First-principles data

Compound & Symmetry & Case & expt. & Method & Remark & Result \\
\hline
SmAsO4 & I41/a & - & - & HSE12 & - & largest spin moment on one atom 4.965 μB \\
Co2RbSe2 & No. 139 & on the lattice of CsCo2Se2 & - & PBEsol+SOC & - & computed band gap 0.00 eV \\
VNi3Se4 & Ima2 & - & - & r²SCAN & doubtful & volume 19.3 Å³/atom \\
LiNbO3-type magnesium titanate & - & - & MgTiO3 (R-3): band gap 3.7 eV (298 K) & DD-RSH-CAM & - & computed band gap 6.65 eV \\
NbAs & I41md & - & highest zone-centre phonon 275 cm⁻¹ (body-centred tetragonal, non-centrosymmetric (C4v), single crystal, 300 K, Raman spectroscopy) & GGA-PBEsol & without LO-TO splitting & highest zone-center phonon 274 cm-1 \\
Au2CdGeS4 & Pmn21 & +1.6% biaxial strain in the (100) plane & - & r²SCAN & doubtful & hole mass (harmonic mean over directions) 0.757 m_e \\
87R-silicon carbide & - & - & volume 10.36 Å³/atom (diffraction) & PET-OMAD-S+D3(BJ) (machine-learned potential) & - & volume 10.2 Å³/atom \\
C6N6S3 & No. 4 & at 2 GPa & - & MS0 & - & hole mass (harmonic mean over directions) 2.670 m_e \\
barium ruthenate (BaRuO3) & No. 11 & on the lattice of SrRuO3 & - & GGA-PBEsol & - & shear modulus (Hill average) 73.00 GPa; Young's modulus (Hill average) 194.9 GPa; Poisson's ratio (Hill average) 0.335; longitudinal speed of sound in a polycrystal 6.166 km/s; transverse speed of sound in a polycrystal 3.073 km/s \\
CuCo & Pmma & - & - & GGA-PBEsol & - & density 9.319 g/cm³; mean distance to the nearest neighbour 2.406 Å; lattice constant a 4.077 Å; lattice constant b 2.423 Å; lattice constant c 4.418 Å; mean distance from the Co site to its 12 nearest neighbours 2.490 Å \\
TiCoCu & I4mm & at 2.5 GPa & - & r²SCAN & - & volume 12.6 Å³/atom \\
stannite copper cadmium tin sulfide & No. 121 & +1% uniaxial strain along [110] & - & PET-OMat-S (machine-learned potential) & - & volume 21.8 Å³/atom \\
InTlHf2Sc4 & No. 123 & - & - & HSE12s & - & density of states within about 0.4 eV of the Fermi level 0.815 states/eV per atom \\
Cu2Ru3Ba & No. 191 & - & - & MACE-MPA-0 (machine-learned potential) & without LO-TO splitting & highest zone-center phonon 185 cm-1 \\
CsBH2F2 & P-4m2 & Pmm2 order with 67% unlike pairs & - & SevenNet-l3i5 (machine-learned potential) & - & bulk modulus 8 GPa \\
ZnMg2PbSe4 & No. 6 & on the lattice of PbCd2ZnSe4 & - & HSE & - & computed band gap 1.88 eV \\